Calculated properties

formula; symmetry; system; functional; result; experiment
monoclinic Cd3ZnSe4; Pm; P = 4 GPa; GGA-PBEsol; "lattice parameter along the a axis 6.787 angstrom; unit-cell parameter b 4.113 angstrom; lattice parameter c 7.176 angstrom; density ρ 5.956 g/cm3; average nearest-neighbor distance ⟨dNN⟩ 2.489 angstrom; shortest Zn–neighbor distance in the first coordination shell 2.398 angstrom"; -
tetragonal CuZnFeF6; P42nm; -; PBE+U; "lattice parameter along the a axis 4.723 angstrom; lattice parameter c 9.861 angstrom"; -
tetragonal EuNi4Ge2; P42/mnm; -; PBE+U; "lattice parameter along the a axis 7.436 angstrom; lattice parameter c 3.746 angstrom"; -
hexagonal Hf3As2S3; P-62m; -; GGA-PBE; "lattice parameter along the a axis 7.173 angstrom; lattice parameter c 3.695 angstrom; density ρ 7.883 g/cm3; average nearest-neighbor distance ⟨dNN⟩ 2.587 angstrom"; -
monoclinic Ge3Si3N8; Pm; -; GGA-PBE; "lattice parameter along the a axis 7.875 angstrom; unit-cell parameter b 3.014 angstrom; lattice parameter c 7.881 angstrom; density ρ 4.228 g/cm3; average nearest-neighbor distance ⟨dNN⟩ 1.772 angstrom; β (conventional cell) 119.6 degrees"; -
tetragonal NaAuF4; I4/mcm; -; GGA-PBE; "lattice parameter along the a axis 5.808 angstrom; lattice parameter c 10.69 angstrom; density ρ 5.451 g/cm3; average nearest-neighbor distance ⟨dNN⟩ 2.056 angstrom"; a = 5.64, c = 10.49 Å (diffraction), density 5.88 g/cm³ (KBrF4 type, powder, X-ray density)
orthorhombic WOS; Cmmm; ε_[100] = -1%, uniaxial; GGA-PBEsol; "lattice parameter along the a axis 6.832 angstrom; unit-cell parameter b 8.401 angstrom; lattice parameter c 2.936 angstrom; density ρ 9.141 g/cm3; average nearest-neighbor distance ⟨dNN⟩ 2.111 angstrom; shortest S–neighbor distance in the first coordination shell 2.337 angstrom"; -
rhombohedral BaAl2SnO6; R32; P = 1.5 GPa; GGA-PBE; "lattice parameter along the a axis 5.394 angstrom; lattice parameter c 13.52 angstrom; density ρ 5.934 g/cm3; average nearest-neighbor distance ⟨dNN⟩ 2.013 angstrom; shortest Sn–neighbor distance in the first coordination shell 2.073 angstrom; longest Sn bond length in the first coordination shell 2.073 angstrom"; -
Y2GeSiO7; Pm; -1% biaxial strain in the (001) plane; GGA-PBE; "lattice parameter along the a axis 5.157 angstrom; unit-cell parameter b 8.076 angstrom; lattice parameter c 7.585 angstrom; density ρ 4.369 g/cm3; average nearest-neighbor distance ⟨dNN⟩ 1.784 angstrom; shortest Y–neighbor distance in the first coordination shell 2.206 angstrom"; -
trigonal YScInN3; P-3m1; (0001)-plane biaxial strain: +2%; GGA-PBE; "lattice parameter along the a axis 3.410 angstrom; lattice parameter c 16.08 angstrom; density ρ 5.962 g/cm3; average nearest-neighbor distance ⟨dNN⟩ 2.365 angstrom; shortest N–neighbor distance in the first coordination shell 2.308 angstrom; longest N bond length in the first coordination shell 2.432 angstrom"; -
trigonal Ga4TeSe3; P3m1; (0001)-plane biaxial strain: +0.5%; PBE+D3(BJ); "lattice parameter along the a axis 3.880 angstrom; lattice parameter c 15.98 angstrom; density ρ 5.128 g/cm3; average nearest-neighbor distance ⟨dNN⟩ 2.495 angstrom; shortest Te–neighbor distance in the first coordination shell 2.625 angstrom; longest Te bond length in the first coordination shell 2.625 angstrom"; -
monoclinic PdSeS; P21/c; ε_[001] = -1%, uniaxial; rev-vdW-DF2; "lattice parameter along the a axis 5.732 angstrom; unit-cell parameter b 7.696 angstrom; lattice parameter c 5.596 angstrom; density ρ 5.851 g/cm3; average nearest-neighbor distance ⟨dNN⟩ 2.300 angstrom; shortest S–neighbor distance in the first coordination shell 2.133 angstrom"; -
Pb5STe4; I4/mmm; -; GGA-PBE; "lattice parameter along the a axis 4.584 angstrom; lattice parameter c 32.26 angstrom; density ρ 7.734 g/cm3; average nearest-neighbor distance ⟨dNN⟩ 3.154 angstrom; shortest S–neighbor distance in the first coordination shell 2.981 angstrom; longest S bond length in the first coordination shell 3.241 angstrom"; -
orthorhombic FeNiB2; Amm2; -; LDA; "lattice parameter along the a axis 3.002 angstrom; unit-cell parameter b 2.807 angstrom; lattice parameter c 7.182 angstrom; density ρ 7.473 g/cm3; average nearest-neighbor distance ⟨dNN⟩ 1.940 angstrom; shortest B–neighbor distance in the first coordination shell 1.826 angstrom"; -
orthorhombic LaVO3; -; spin-restricted; GGA-PBE; "lattice parameter along the a axis 5.529 angstrom; unit-cell parameter b 7.790 angstrom; lattice parameter c 5.515 angstrom; density ρ 6.650 g/cm3; average nearest-neighbor distance ⟨dNN⟩ 2.077 angstrom"; LaVO3 (Pnma): a = 5.556, b = 7.849, c = 5.553 Å (diffraction, on the paper's own axes)
cubic Cs2ReCl6; Fm-3m; -; GGA-PBE; "lattice parameter along the a axis 10.56 angstrom; density ρ 3.749 g/cm3; average nearest-neighbor distance ⟨dNN⟩ 2.682 angstrom"; a = 10.258 Å (290 K, powder X-ray diffraction)
columbite TiO2; -; P = 6 GPa; r²SCAN; "lattice parameter along the a axis 4.512 angstrom; unit-cell parameter b 5.458 angstrom; lattice parameter c 4.858 angstrom; density ρ 4.434 g/cm3; average nearest-neighbor distance ⟨dNN⟩ 1.860 angstrom"; "TiO2 (Pbcn): a = 4.531, b = 5.501, c = 4.906 Å (powder, on the paper's own axes); TiO2 (α-PbO2 type, Pbcn) at ambient pressure: density 4350 kg/m³ (theoretical density from unit cell)"
orthorhombic WO2Br2; Pmma; ε_[100] = -0.5%, uniaxial; rev-vdW-DF2; "lattice parameter along the a axis 7.506 angstrom; unit-cell parameter b 8.548 angstrom; lattice parameter c 3.887 angstrom; density ρ 5.002 g/cm3; average nearest-neighbor distance ⟨dNN⟩ 2.083 angstrom; shortest O–neighbor distance in the first coordination shell 1.783 angstrom"; -
ZrTa3Nb4N8; P3m1; +1.5% biaxial strain in the (0001) plane; GGA-PBE; "lattice parameter along the a axis 3.043 angstrom; lattice parameter c 22.19 angstrom; density ρ 10.43 g/cm3; average nearest-neighbor distance ⟨dNN⟩ 2.225 angstrom; shortest Nb–neighbor distance in the first coordination shell 2.197 angstrom; longest Nb bond length in the first coordination shell 2.253 angstrom"; -
Al2PSb; R3m; -; GGA-PBEsol; "lattice parameter along the a axis 4.105 angstrom; lattice parameter c 20.25 angstrom; density ρ 3.485 g/cm3; average nearest-neighbor distance ⟨dNN⟩ 2.450 angstrom"; -
rhombohedral WTi3C4; R-3m; (0001)-plane biaxial strain: +1%; GGA-PBEsol; "lattice parameter along the a axis 3.070 angstrom; lattice parameter c 29.74 angstrom; density ρ 7.707 g/cm3; average nearest-neighbor distance ⟨dNN⟩ 2.158 angstrom; shortest C–neighbor distance in the first coordination shell 2.152 angstrom; longest C bond length in the first coordination shell 2.172 angstrom"; -
cubic Zn4TeSe3; P-43m; P = 8 GPa; GGA-PBE; "lattice parameter along the a axis 5.629 angstrom; density ρ 5.829 g/cm3; average nearest-neighbor distance ⟨dNN⟩ 2.423 angstrom; shortest Te–neighbor distance in the first coordination shell 2.529 angstrom; longest Te bond length in the first coordination shell 2.529 angstrom; volumetric strain -10.98 %"; -
tetragonal In2PAs; P-4m2; P = 2 GPa; GGA-PBEsol; "lattice parameter along the a axis 4.184 angstrom; lattice parameter c 5.903 angstrom; density ρ 5.391 g/cm3; average nearest-neighbor distance ⟨dNN⟩ 2.546 angstrom; shortest In–neighbor distance in the first coordination shell 2.532 angstrom; longest In bond length in the first coordination shell 2.589 angstrom"; -
Ta5NbN3; Cm; -1% biaxial strain in the (001) plane; r²SCAN; "lattice parameter along the a axis 5.234 angstrom; unit-cell parameter b 9.084 angstrom; lattice parameter c 4.983 angstrom; density ρ 14.57 g/cm3; average nearest-neighbor distance ⟨dNN⟩ 2.139 angstrom; shortest N–neighbor distance in the first coordination shell 2.133 angstrom"; -